Calculated properties

formula  space group  case  method  remark  static dielectric constant  experiment
tetragonal Ca4BiTeSBr  I-4m2, tetragonal  -  r2SCAN  -  20  -
monoclinic BaSr2CaTe4  P2/m, monoclinic  +1% biaxial strain parallel to (100), zero out-of-plane strain  r2SCAN  -  12  -
orthorhombic InGaP2  Cmmm, orthorhombic  at a pressure of 1.5 GPa  PBEsol  doubtful  12  -
orthorhombic LaTaO4  -  ε_biax = -1.2% in the (010) plane  r2SCAN  -  41  unstrained LaTaO4 (monoclinic P21/c): static permittivity = 21.2 (ceramic, 300 K, infrared reflectivity fit)
rhombohedral RbNa4AuP2  R-3m, rhombohedral  -  PBEsol  doubtful  15  -
rhombohedral Ti2Pd2GeSi  R3m, rhombohedral  ε_biax = +2.4% in the (0001) plane  PBEsol  doubtful  27  -
orthorhombic LaSe2  Immm, orthorhombic  +2.25% biaxial strain parallel to (010), zero out-of-plane strain  PBEsol  doubtful  17  -
monoclinic RbTlTeSe4  Cm, monoclinic  in the KTlTeSe4 lattice  r2SCAN  doubtful  26  -
trigonal KRhTe2  P-3m1, trigonal  -  PBEsol  doubtful  17  -
trigonal BaBePH  P3m1, trigonal  -  PBEsol  -  15  -
orthorhombic InGaAl3Sb5  Imm2, orthorhombic  -  PBEsol  doubtful  16  -
monoclinic In2STe2  Cc, monoclinic  -  PBEsol  doubtful  15  -
monoclinic Sr6STeSe4  C2/m, monoclinic  in the Ba6STeSe4 lattice  PBEsol  -  21  -
tetragonal GaAsS4  I-4, tetragonal  in the InAsS4 lattice  r2SCAN  -  8  -
CsRbAl2S4  C2  -3% uniaxial strain along [010]  r2SCAN  -  7  -
ZnCd2Al2Se6  P1  -  PBEsol  -  10  -